DFT results

body-centered cubic K
functional: r²SCAN
isotropic shear modulus: 1.28 GPa
isotropic Young's modulus: 3.41 GPa
isotropic Poisson's ratio: 0.336
elastic constant C11: 4.0 GPa
elastic constant C12: 3.2 GPa
elastic constant C13: 3.2 GPa
measured: shear modulus = 1.3 GPa (bcc), Young's modulus = 3.4 GPa, Poisson's ratio = 0.381 (Voigt-Reuss-Hill average of measured elastic constants), C11 = 3.7 GPa (300 K), C12 = 3.1 GPa (cubic, single crystal, 298 K, adiabatic)

NaCl-type SrSe
functional: rVV10
isotropic shear modulus: 28.1 GPa
isotropic Young's modulus: 69.4 GPa
isotropic Poisson's ratio: 0.234
elastic constant C11: 101 GPa
elastic constant C12: 14.7 GPa
elastic constant C13: 14.7 GPa

TbB4 in No. 127
functional: r2SCAN+rVV10
isotropic shear modulus: 156 GPa
isotropic Young's modulus: 366 GPa
isotropic Poisson's ratio: 0.176
elastic constant C11: 470 GPa
elastic constant C12: 76.7 GPa
elastic constant C13: 35.6 GPa

chalcopyrite AgGaSe2 in I-42d
functional: GGA-PBEsol
isotropic shear modulus: 18.5 GPa
isotropic Young's modulus: 50.4 GPa
isotropic Poisson's ratio: 0.361
elastic constant C11: 79.1 GPa
elastic constant C12: 53.5 GPa
elastic constant C13: 52.0 GPa
measured: C11 = 80.1 GPa (inelastic neutron scattering), C12 = 51.6 GPa (inelastic neutron scattering), C13 = 52.6 GPa (inelastic neutron scattering)

RbTiO(PO4) in No. 33
functional: GGA-PBEsol
isotropic shear modulus: 52.7 GPa
isotropic Young's modulus: 131 GPa
isotropic Poisson's ratio: 0.243
elastic constant C11: 159 GPa
elastic constant C12: 41.3 GPa
elastic constant C13: 47.0 GPa

skutterudite CoAs3 in No. 204
functional: OFR2
isotropic shear modulus: 95.4 GPa
isotropic Young's modulus: 230 GPa
isotropic Poisson's ratio: 0.205
elastic constant C11: 276 GPa
elastic constant C12: 56.8 GPa
elastic constant C13: 56.8 GPa

cubic CdS in No. 216
functional: LDA
isotropic shear modulus: 18.6 GPa
isotropic Young's modulus: 51.1 GPa
isotropic Poisson's ratio: 0.374
elastic constant C11: 81.5 GPa
elastic constant C12: 61.0 GPa
elastic constant C13: 61.0 GPa
measured: CdS (P63mc): Young's modulus = 45 GPa; CdS (hexagonal, P63mc): shear modulus = 15 GPa (293 K, polycrystal average from single-crystal data), Poisson's ratio = 0.38 (293 K, polycrystal average from single-crystal data)

CaZn2 in No. 74
functional: BEEF-vdW
isotropic shear modulus: 21.3 GPa
isotropic Young's modulus: 54.0 GPa
isotropic Poisson's ratio: 0.268
elastic constant C11: 88.0 GPa
elastic constant C12: 13.3 GPa
elastic constant C13: 31.3 GPa

PdH in No. 225
functional: vdW-DF3-opt2
isotropic shear modulus: 39.4 GPa
isotropic Young's modulus: 110 GPa
isotropic Poisson's ratio: 0.402
elastic constant C11: 215 GPa
elastic constant C12: 173 GPa
elastic constant C13: 173 GPa

B1 TiC
functional: B3LYP
isotropic shear modulus: 193 GPa
isotropic Young's modulus: 465 GPa
isotropic Poisson's ratio: 0.201
elastic constant C11: 502 GPa
elastic constant C12: 137 GPa
elastic constant C13: 137 GPa
measured: shear modulus = 186 GPa (face centered cubic), Young's modulus = 450 GPa (refractory fibre), Poisson's ratio = 0.19 (ceramic, 298 K, hot-pressed, pulse echo overlap), C11 = 500 GPa (NaCl structure), C12 = 113 GPa (cubic, single crystal, 298 K)

FeV2O4 in Fd-3m
functional: vdW-DF-cx
isotropic shear modulus: 42.3 GPa
isotropic Young's modulus: 118 GPa
isotropic Poisson's ratio: 0.398
elastic constant C11: 236 GPa
elastic constant C12: 171 GPa
elastic constant C13: 171 GPa

forsterite (Mg2SiO4)
functional: revPBE+D3
isotropic shear modulus: 80.2 GPa
isotropic Young's modulus: 198 GPa
isotropic Poisson's ratio: 0.237
elastic constant C11: 195 GPa
elastic constant C12: 70.4 GPa
elastic constant C13: 67.1 GPa
measured: shear modulus = 81.1 GPa (295 K, Voigt-Reuss-Hill average of measured elastic constants), Young's modulus = 198 GPa (296 K, from the bulk modulus and Poisson's ratio measured by Chung), Poisson's ratio = 0.242 (forsterite)